First-principles data

Calculations on CsRbLiRhBr6 (P3m1) (+1.5% biaxial strain in the (11-20) plane) with r²SCAN yield a softest optical mode frequency at q = 0 (negative if unstable) of 34.50 cm^-1, a direction-averaged optical dielectric constant of 3.355 and a zero-frequency electronic refractive index (directional average) of 1.832.

With DFT-LDA, we obtain for W$_{2}$Sn$_{2}$SSe$_{7}$ (P3m1) (remark: doubtful: it includes the strain energy of another functional's geometry) an E$_{f}$ of -0.2 eV/atom.

Experiment gives KLaS2 (R-3m) a band gap of 3.82 eV (doped, band edge in photoluminescence excitation). Calculations on KLaS$_{2}$ (potassium lanthanum sulfide) (R$\bar{3}$m) (+1.5% uniaxial strain along [1-100]) with DD-RSH-CAM+SOC yield a computed bandgap energy of 4.2 eV.

With r²SCAN, we obtain for InGa$_{6}$As$_{5}$Sb$_{2}$ (Imm2) (-1% biaxial strain in the (001) plane) a volume of 25 Å³/atom.

Calculations on HfPd5 (Cmmm) with r²SCAN yield an average DOS within approximately ±0.2 eV of the Fermi level of 0.345 states/eV per atom.

When CaMg2As2 (P-3m1) is measured, the volume is 23.26 Å³/atom (diffraction). Calculations on CaMg$_{2}$As$_{2}$ (P$\bar{3}$m1) with r²SCAN yield a volume of 23 Å³/atom.

With GGA-PBEsol, we obtain for Ti$_{2}$VCN$_{2}$ (I4/mmm) (remark: without LO-TO splitting) a highest-frequency Γ mode without LO–TO splitting of 695 cm^-1.

Calculations on K$_{2}$HSBr (P2$_{1}$/m) with DFT-LDA yield a volume of 25 Å³/atom.

With GGA-PBEsol, we obtain for Cs2Na2Mg4SbAs3 (I4mm) (-1.2% biaxial strain in the (001) plane) (remark: without LO-TO splitting) a highest-frequency Γ mode without LO–TO splitting of 336 cm^-1.

Calculations on V$_{5}$Ni (Cmmm) (on the lattice of V5Pt) with DFT-LDA yield an average DOS within approximately ±0.2 eV of the Fermi level of 1.257 states/eV per atom.

With GGA-PBEsol, we obtain for TiAg (Pmma) a softest optical mode frequency at q = 0 (negative if unstable) of 91.66 cm^-1.

Calculations on Y2ZnAl (Amm2) with r²SCAN yield a unit-cell parameter a of 4.390 Å, a b lattice parameter of 3.851 Å, a unit cell dimension c of 11.44 Å, a mass density of 4.638 g cm⁻³ and an average distance from each atom to its closest neighbor of 2.879 Å.

Calculations on Se$_{4}$I$_{4}$BrCl$_{3}$ (P1) with r²SCAN+D3(BJ) yield an E$_{f}$ of -0.3 eV/atom.

Calculations on SrLaIr$_{4}$ (F$\bar{4}$3m) with r²SCAN-L yield a computed bandgap energy of 0.0 eV.

Calculations on Sr$_{2}$PdH$_{4}$ (I4/mmm) with HSE yield a volume of 15 Å³/atom.

With r²SCAN, we obtain for ordered BaSe$_{0.5}$S$_{0.5}$ (P4/mmm) a computed bandgap energy of 2.5 eV.

Calculations on AuInSn (Ima2) with optPBE-vdW (remark: without LO-TO splitting) yield a highest-frequency Γ mode without LO–TO splitting of 124 cm^-1.

With DFT-LDA, we obtain for HfTiN$_{2}$S (I4mm) a stiffness matrix element C13 of 107.4 GPa, a stiffness matrix element C33 of 242.6 GPa, a stiffness matrix element C44 of 4.43 GPa and a ν (Hill average) of 0.412.

With DFT-LDA, we obtain for Si2Sb2Te3Se3 (P1) an orientationally averaged effective hole mass (harmonic average) of 0.443 m0 and a maximum phonon frequency at Γ (simulation cell) of 518.4 cm^-1.

With PET-MAD-S 1.6 (machine-learned potential), we obtain for LaCuAl$_{6}$ (P4/mmm) an E$_{f}$ of -0.3 eV/atom.

Calculations on ordered CuScSe0.5S0.5Te (C2) with HISS yield a volume of 22 Å³/atom.

Calculations on Ba$_{3}$NiO$_{4}$ (R$\bar{3}$c) (-2.4% uniaxial strain along [11-20]) with HSEsol yield a magnetic moment per atom of 0.2 Bohr magnetons per atom.

Calculations on HfNi2Si2 (Fmmm) with HSEsol yield a computed bandgap energy of 0.0 eV.

With vdW-DF3-opt1, we obtain for HfZrSe$_{2}$Te$_{2}$ (P$\bar{3}$m1) (-0.5% biaxial strain in the (0001) plane) a volume of 27 Å³/atom.